formula; space group; system; theory; remark; result; measured
Nb; Im-3m; -0.8% biaxial strain in the (110) plane; HISS+SOC; -; calculated band gap 0.00 eV; unstrained Nb (Im-3m): band gap 0 eV (a metal, no gap)
La5Se4S; I4/mmm; -; PBEsol; -; density of states within about 0.2 eV of the Fermi level 0.617 states/eV per atom; -
hexagonal CN2Zr3; P6_3/mmc; -; PBEsol; -; volume 12.1 Å³/atom; -
YGa6As7; R3m; -; HSE06; -; energy of formation -0.53 eV/atom; -
tetragonal Ba3Mn2S6; I4/mmm; moments aligned ferromagnetically; BEEF-vdW; -; calculated band gap 0.00 eV; -
trigonal Hg2Mn2SeTe3; P3m1; -; HSE06; -; largest spin moment on one atom 4.533 μB; -
TaTiN; P4/nmm; -; r2SCAN; -; density of states within about 0.2 eV of the Fermi level 0.774 states/eV per atom; -
rhombohedral Bi6GeTe10; R-3m; (0001) biaxial strain, ε_∥ = -3.6%, ε_⊥ = 0; PET-MAD-S 1.6+D3(BJ) (machine-learned potential); -; "energy relative to the unstrained cell 22.94 meV/atom; mean in-plane stress, positive in tension -3.328 GPa"; -
MgTi2C; R3m; -; PBEsol; -; "elastic constant C13 33.17 GPa; elastic constant C33 180.8 GPa; elastic constant C44 9.96 GPa; Poisson's ratio (Hill average) 0.345"; -
tetragonal Au3SbSr4; I4/mmm; -; r2SCAN; -; volume 29.2 Å³/atom; -
trigonal NbO6Ti2; P312; -; r2SCAN; doubtful: the cells may be in different spin or electronic states, so their differences needn't come from the stated change; density of states within about 0.2 eV of the Fermi level 0.631 states/eV per atom; -
AmSb; R-3m; -; r2SCAN; -; net moment 0.00 μB/atom; -
orthorhombic Pb4SSe2Te; F222; (110) biaxial strain, ε_∥ = +3%, ε_⊥ = 0; HSE06; -; "calculated smallest direct gap 0.691 eV; energy relative to the unstrained cell 18.81 meV/atom; mean in-plane stress, positive in tension 3.035 GPa"; -
tetragonal tungsten bronze K2LaNb5O15; P4/mbm; (001)-plane biaxial strain: -2.4%; r2SCAN; without LO-TO splitting; top optical phonon 973 cm-1; -
rhombohedral La4O12Ti3; R-3; -; SOGGA11; -; calculated band gap 3.15 eV; band gap 3.95 eV (powder, diffuse reflectance onset)
orthorhombic Ag3Ba2Sn3SrY3; Imm2; (100) biaxial strain, ε_∥ = +2%, ε_⊥ = 0; HSE06; -; "density of states within about 0.4 eV of the Fermi level 0.454 states/eV per atom; energy relative to the unstrained cell 6.973 meV/atom; mean in-plane stress, positive in tension 1.805 GPa"; -